Calculations on Sr2TiSnO6 (I4/m) (at 2 GPa) with DFT (PBE) yield a lattice constant a of 5.629 Å, a lattice constant c of 8.089 Å, a density of 5.673 g/cm³, a mean distance to the nearest neighbour of 2.108 Å, a shortest distance from Ti to its first shell of neighbours of 1.969 Å and a longest distance from Ti to its first shell of neighbours of 1.972 Å.
With DFT (PBE), we obtain for LaNiGa2 (Cmmm) a lattice constant a of 4.269 Å, a lattice constant b of 17.73 Å, a lattice constant c of 4.249 Å, a density of 6.961 g/cm³, a mean distance to the nearest neighbour of 2.646 Å and a shortest distance from Ga to its first shell of neighbours of 2.428 Å.
With DFT (PBE), we obtain for monoclinic TiW₅N₆ (C2/m, #12) a volume of 10.8 Å³/atom.
Calculations on a freestanding sheet of GaTe with DFT (PBE) yield an electron affinity of 3.79 eV.
Calculations on MgCu2-type SrAl₂ (Fd-3m, #227) with DFT (PBEsol) yield a density of 3.416 g/cm³, a mean distance to the nearest neighbour of 3.065 Å, a lattice constant a of 8.196 Å and a mean distance from the Al site to its 6 nearest neighbours of 2.898 Å. Experiment gives it a = 8.325 Å. Experiment gives SrAl2 (orthorhombic, Imma) a density of 3.12 g/cm³.
With PBE+U, we obtain for orthorhombic MgFe₂Al₂O₆ (Pnnm, #58) a largest spin moment on one atom of 3.750 μB.
Calculations on a freestanding sheet of GeSb₂S₄ with MS2 (remark: doubtful) yield an electron affinity of 4.90 eV.
Calculations on monoclinic BeHgZnTe₃ (Cm, #8) with MACE-MPA-0+D3(BJ) (machine-learned potential) yield a lowest optical phonon at the zone centre (negative if imaginary) of 33.84 cm⁻¹.
With DFT (r2SCAN), we obtain for orthorhombic ordered W₀.₅Mo₀.₅ (Cmmm, #65) a density of states within about 0.2 eV of the Fermi level of 0.477 states/eV per atom, a mean Fermi velocity of 8.166 10⁵ m/s, a shear modulus (Hill average) of 141.9 GPa, a Young's modulus (Hill average) of 368.1 GPa, a Poisson's ratio (Hill average) of 0.297 and a longitudinal speed of sound in a polycrystal of 5.769 km/s.
Calculations on orthorhombic TiGeSi (F222, #22) (-3% uniaxial deformation along [100]) with DFT (PBEsol) yield a density of states within about 0.2 eV of the Fermi level of 0.379 states/eV per atom, an energy relative to the unstrained cell of 11.83 meV/atom and a uniaxial stress, positive in tension of -8.445 GPa.
With DFT (r2SCAN), we obtain for rhombohedral ordered NiBiS₁.₅Se₁.₅ (R3, #146) (remark: doubtful: it includes the strain energy of another functional's geometry) a formation energy of -0.25 eV/atom.
Calculations on FeNiB2 (Pmc21) (+2.25% biaxial strain in the (001) plane) with DFT (r2SCAN) yield a calculated band gap of 0.00 eV.
Calculations on monoclinic CdHg₂Te₃ (C2, #5) (+1.5% uniaxial deformation along [100]) with DFT (PBE) yield a volume of 34.2 Å³/atom.
Calculations on rhombohedral BaMgSe₂ (R-3m, #166) (under an applied pressure of 6 GPa) with DFT (PBE) yield a volume of 25.5 Å³/atom.
Calculations on orthorhombic ordered AgIn₀.₅Ga₀.₅Te₂ (Fmm2, #42) (+3.6% uniaxial deformation along [010]) with DFT (LDA) yield a lattice constant a of 8.777 Å, a lattice constant b of 9.121 Å, a lattice constant c of 12.30 Å, a density of 6.145 g/cm³, a mean distance to the nearest neighbour of 2.676 Å and a shortest distance from In to its first shell of neighbours of 2.813 Å.
With DFT (r2SCAN), we obtain for rhombohedral ordered In₀.₂Ga₀.₆Al₀.₂P (R3m, #160) (under biaxial strain of +0.75% in the (0001) plane) (remark: without LO-TO splitting) a highest zone-center phonon frequency of 455 cm-1.